Calculated properties

C-type aluminum metaphosphate in Cc | HSE06 | calculated least direct gap: 8.01 eV
Mg7SnTe8 in F-43m | r2SCAN | volume: 35 Å³/atom
MgCdSiS₄ in I-4, Li at the Mg position | the study of a defect (r2SCAN+rVV10, against HSE06's band edges, with one trapped carrier's self-interaction removed) | defect's formation energy in mid-gap, under the growth that favours it: -0.14 eV
FeOF (iron oxyfluoride) in Pnma | r2SCAN+U | formation energy: -2.1 eV/atom
Hf15AsO32 in P1 | r2SCAN | formation energy: -3.6 eV/atom
Ta₃Co₂Si(100) surface in Fd-3m | r2SCAN | work function: 4.8 eV
Ni₅Mo₇O₂₆ in P2 | r2SCANh | formation energy: -1.9 eV/atom
LaGaN in Cmcm | r2SCAN+rVV10 | density: 6.83 g/cm³ | energy above competing phases: 63 meV/atom | cohesive energy: 5.17 eV/atom | states at Fermi level: 0.22 per eV per atom
normal spinel magnesium indium oxide(100) surface | r2SCAN (remark: may be polar) | surface energy: 1.8 J/m2
ThSiSe in I4/mmm | r2SCAN | formation energy: -1.3 eV/atom
HgZn₂Si₈P₂ in P-3m1 | r2SCAN+rVV10 | mean surface energy of the equilibrium shape: 0.60 J/m² | share of the equilibrium shape on its main form of face: 68 % | flatness of the equilibrium shape: 3.85 | elongation of the equilibrium shape: 1 | sphericity of the equilibrium shape: 0.68 | formation energy of a 5 nm particle: 0.076 eV per atom
Ta₂O₅ (tantalum pentoxide) in C2/m | HSE06 | calculated least direct gap: 4.48 eV [expt.: Ta2O5 (Amm2): band gap 4.0 eV (powder, diffuse reflectance)]
Zn₁₅PdTe₁₅ in Pmn2₁ | r2SCAN | shear modulus: 24 GPa | Young's modulus: 62 GPa
KBaSb in F-43m | r2SCAN+rVV10 | magnetic moment: 0.0 μB/atom
Sc9Ti2Ta2C11 in P-1, (210) surface | r2SCAN | surface energy: 1.5 J/m2
MgBeSn₂As₄ in I-4 | DD-r2SCANH with spin-orbit coupling | calculated band gap: 1.2 eV
CaYZrSb₃ in Imm2 | r2SCAN | mean energy of a set of vacancies: 2.40 eV
Ni₂Ge (dinickel germanide) in P2₁/m | r2SCAN | density: 8.78 g/cm³ | cohesive energy: 4.63 eV/atom | states at Fermi level: 0.354 per eV per atom
Mn₂₃V₂O₅₀ in R-3 | r2SCAN+U+rVV10 (remark: the magnetic order is undecided) | magnetic moment: 0.9 μB/atom
Nd₃Au₃Sb₄ in I-43d | r2SCAN (remark: 4f moments left out) | magnetic moment: 0.0 μB/atom
EuY₁₇Ga₅SiO₃₆ in Cm | r2SCAN | bulk modulus: 143 GPa
K₃Na₃Be₄Zn₂P₆(11-2) surface in C2/m | r2SCAN | surface energy: 0.6 J/m2
CuMg2AlS4 in Pmn21 | HSE06 | calculated least direct gap: 3.57 eV
CuTa₃S₆ in P6₃22 | r2SCAN | volume: 18 Å³/atom
ThTeS in Pnma, (001) surface | r2SCAN | surface energy: 0.6 J/m2
Hf₂Sn₂N in P-3m1 | r2SCAN | density: 10.00 g/cm³ | cohesive energy: 5.56 eV/atom | states at Fermi level: 0.333 per eV per atom
W2MoTe4 in P-1 | r2SCAN+rVV10 | volume: 26 Å³/atom
Lu₂SeS₂ in Pbcn | HSE06 | calculated least direct gap: 2.80 eV | calculated band gap with spin-orbit coupling: 2.60 eV
B₄AsP₃ in P-43m, interstitial H atom | r2SCAN+rVV10 (remark: may include the filling of a band) | binding energy of one added H atom: -2.35 eV
Sc₂Ta₃C₅ in C2/m | r2SCAN | magnetic moment: 0.0 μB/atom
SrPtAl₄ in Pmma | r2SCAN | formation energy: -0.6 eV/atom
Y4RhSe3 in I-43m, (310) surface | r2SCAN | work function: 3.4 eV